Formula  Symmetry  Case  Functional  Remark  V/N [Å^3/atom]  lab value
SSe7SnZr3  P3m1, no. 156  -  GFN1-xTB (tight binding)  doubtful: it relaxed to a cell whose proportions differ from the given one's by over 8%  22.9  -
C2Si9Sn  P3, no. 143  -1% (0001) biaxial strain  GFN1-xTB (tight binding)  -  17.9  -
Al2AsIn2Sb3  Imm2, no. 44  under an applied pressure of 0.5 GPa  r2SCAN  -  24.8  -
zinc pyroarsenate  C2/m, no. 12  +1% (010) biaxial strain  PBEsol  -  12.0  unstrained Zn2As2O7 (C2/c): volume 12.13 Å³/atom (240 K, diffraction)
Rb2SrSnIBr5  Pmmm  at 2 GPa  PBE  -  39.8  -
wurtzite InSb  P63mc  -  r2SCAN  -  35.2  InSb (F-43m): volume 33.98 Å³/atom (diffraction)
STO  Amm2, no. 38  -  PET-MAD-S 1.6 (machine-learned potential)  -  11.9  SrTiO3 (Pm-3m): volume 11.85 Å³/atom (diffraction)
C6Si5Sn  P3m1, no. 156  -1.2% (0001) biaxial strain  GFN1-xTB (tight binding)  -  11.4  -
CoFe5Mn2  Amm2, no. 38  -  PET-OMat-S (machine-learned potential)  -  11.3  -
Bi2InSbTe6  R3m, no. 160  -  PBE+D3(BJ)  -  32.2  -
hexagonal gallium nitride  -  +1% (0001) biaxial strain  Tersoff (force field)  -  11.5  unstrained GaN (P63mc): volume 11.52 Å³/atom (diffraction)
FeMn2Si  Fm-3m, no. 225  -  PBE  not the ground state  11.0  -
hcp yttrium  P6_3/mmc, no. 194  +1.2% (0001) biaxial strain  r2SCAN  -  34.1  unstrained Y (P63/mmc): volume 33.18 Å³/atom (diffraction)
Cd3Mg2O8Zn3  P3m1, no. 156  +1.2% uniaxial strain parallel to [0001]  MACE-MPA-0 (machine-learned potential)  -  14.0  -
silicon carbide  P-6m2, no. 187  -  PBE  -  9.1  SiC (R3m): volume 10.34 Å³/atom (diffraction)
Nb2O6PbSr  I-42m, no. 121  -  r2SCAN  -  13.2  -